## La<sub>3</sub>CuO<sub>2</sub>S<sub>3</sub> (space group #62)
RPBE results
theoretical band gap: 1.09 eV

## Bi<sub>7</sub>O<sub>5</sub>F<sub>11</sub> (space group #5)
r2SCAN results
volume: 14.9 Å³/atom
experiment: volume = 14.85 Å³/atom (293 K, diffraction)

## YVO4 (space group I41/amd)
r2SCAN results
theoretical band gap: 3.34 eV
experiment: band gap = 3.7 eV (phosphor host, Eu activated)

## TiS<sub>3</sub> (space group #11)
PBE results
theoretical band gap: 0.24 eV
experiment: band gap = 1.3 eV